When rhombohedral LiOsCl6 (R-3) is calculated with HSE06, the atomic volume is 23.9 Å³ per atom. We ran HSE06 on tetragonal Sc2TiIn (P4/mmm) and found that its atomic volume is 21.6 Å³ per atom. When orthorhombic Cu2ZnSnS4 (copper zinc tin sulphide) (Ama2) (under uniaxial strain of +1.6% in the [100] direction) is calculated with HSE06, the computed band-gap energy is 0.00 eV. When Pd7Al (I4/mmm) (-0.8% biaxial strain in the (001) plane) is calculated with SCAN+rVV10, the D(E) averaged from about 0.2 eV below to about 0.2 eV above EF is 1.036 states/eV per atom. We ran PBEsol on cubic SrS (strontium monosulfide) (Pm-3m) and found that its hole effective mass mh* harmonically averaged over directions is 0.406 m0. When Mn3Au5 (P4/mmm) is calculated with PBEsol, the magnetic moment per atom is 1.51 μ_B/atom. We ran r2SCAN on trigonal Sn4Ge2S3Te3 (P3m1) and found that its a-axis length is 4.192 Å, its lattice parameter c is 21.42 Å, its ρ is 5.600 g/cm³ and its mean nearest-neighbour distance is 2.840 Å. When tetragonal BaLaRu2O6 (P4/mmm) (at the lattice parameters of BaLaFe2O6) is calculated with MS-B86bl (remark: doubtful: the cells may be in different spin or electronic states, so their differences needn't come from the stated change), the D(E) averaged from about 0.2 eV below to about 0.2 eV above EF is 0.785 states/eV per atom. We ran LMBJ on montroydite (mercury monoxide) (under biaxial strain of -1.6% in the (010) plane) and found that its computed band-gap energy is 2.39 eV. Experiment gives unstrained HgO (montroydite, Pnma) a band gap of 1.9 eV. We ran LDA on rhombohedral Co2PtNi3 (R-3m) and found that its magnetic moment per atom is 0.92 μ_B/atom. We ran r2SCAN on orthorhombic Zr2Ag2Ga3Sn (Fmmm) and found that its atomic volume is 18.4 Å³ per atom. When tetragonal MgIn2 (I4/mmm) (under uniaxial strain of +4.5% in the [110] direction) is calculated with vdW-DF-cx, the atomic volume is 24.3 Å³ per atom. We ran HSE06 on orthorhombic La6In2GaGe (F222) and found that its ΔHf is -0.62 eV/atom. We ran PET-OMAD-S (machine-learned potential) on L12 TaCo3 (under uniaxial strain of +3% in the [111] direction, other dimensions fixed) and found that its strain energy per atom is 15.97 meV atom⁻¹ and its σ_uniaxial (tensile > 0) is 13.71 GPa. When atokite (Pd3Sn) is calculated with r2SCAN, the atomic volume is 16.0 Å³ per atom. In the lab, it shows a volume of 15.71 Å³/atom (diffraction). We ran PBEsol on rhombohedral Nb6Fe7 (R-3m) and found that its a-axis length is 4.803 Å, its lattice parameter c is 26.33 Å, its ρ is 8.982 g/cm³, its mean nearest-neighbour distance is 2.530 Å, its minimum distance from Nb to its nearest neighbors is 2.600 Å and its largest Nb–ligand distance in the first coordination shell is 3.069 Å. When monoclinic ordered Ba0.2Ca0.8Te0.6Se0.4 (Cm) (+2.4% equibiaxial strain in (010), other strain components zero) is calculated with r2SCAN, the computed smallest valence-to-conduction band gap at the same k-point is 2.399 eV. We ran PBEsol+DMFT on tetragonal ordered RhIn0.25Al0.75 (P4/mmm) and found that its largest persistent d-electron local moment in the paramagnet is 0.057 μB, its highest instantaneous on-site magnetic moment of the d electrons is 1.127 μB and its quasiparticle mass enhancement is 1.089. When trigonal CaZrSeO6 (P312) (+1.6% equibiaxial strain in (11-20), other strain components zero) is calculated with HSE06 (remark: doubtful), the hole effective mass mh* harmonically averaged over directions is 5.274 m0. When cubic ordered Mg2Si0.5Ge0.5O4 (F-43m) (+1.5% equibiaxial strain in (001), other strain components zero) is calculated with HSE06, the mean nearest-neighbour distance is 1.820 Å, the minimum distance from Si to its nearest neighbors is 1.681 Å and the largest Si–ligand distance in the first coordination shell is 1.681 Å. When orthorhombic LaGaO3 (lanthanum gallium oxide) (Imma) is calculated with PBEsol, the atomic volume is 11.7 Å³ per atom. In experiments on LaGaO3 (Pnma), the volume is 11.78 Å³/atom (diffraction). We ran PBEsol on monoclinic K2Ti4O9 (potassium tetratitanate) (C2/m) and found that its electron effective mass is 2.46 m0. When tetragonal TiMo2Cu (P4mm) is calculated with PBEsol, the atomic volume is 14.5 Å³ per atom. We ran MS0 on trigonal AuNiF6 (P-3) (remark: doubtful: it includes the strain energy of another functional's geometry) and found that its ΔE vs. R-3 order is -0.301 meV atom⁻¹. We ran PBEsol+SOC on orthorhombic ordered HgSnS0.5Te1.5 (Pmmm) and found that its D(E) averaged from about 0.2 eV below to about 0.2 eV above EF is 0.383 states/eV per atom. When triclinic C8H12N4 (P-1) (under uniaxial strain of +1.2% in the [001] direction) is calculated with PET-OMat-S+D3(BJ) (machine-learned potential), the atomic volume is 9.3 Å³ per atom. Experiment gives unstrained C8H12N4 (P-1) a volume of 9.86 Å³/atom (183 K, diffraction). When delta-gallium monoselenide (under uniaxial strain of -1.2% in the [1-100] direction) is calculated with PET-OMAD-S+D3(BJ) (machine-learned potential), the strain energy per atom is 0.872 meV atom⁻¹ and the σ_uniaxial (tensile > 0) is -1.063 GPa. We ran PET-OMAD-S (machine-learned potential) on rhombohedral KLiTlP (R3m) and found that its bulk elastic modulus is 23 GPa. When CaGeO3 wollastonite (P-1) (+2.4% biaxial strain in the (001) plane, other dimensions held) is calculated with r2SCAN, the strain energy per atom is 9.760 meV atom⁻¹ and the average in-plane normal stress (+ tensile, − compressive) is 4.660 GPa. When tetragonal ordered Ta1.5Nb0.5Mo (I4/mmm) (+1% equibiaxial strain in (001), other strain components zero) is calculated with PBEsol, the D(E) averaged from about 0.4 eV below to about 0.4 eV above EF is 1.004 states/eV per atom, the strain energy per atom is 4.788 meV atom⁻¹ and the average in-plane normal stress (+ tensile, − compressive) is 4.793 GPa. We ran PBEsol on CdSc2CSn (P4/mmm) and found that its ΔHf is -0.40 eV/atom. We ran r2SCAN on orthorhombic HfGe (Pnma) and found that its ΔHf is -0.69 eV/atom.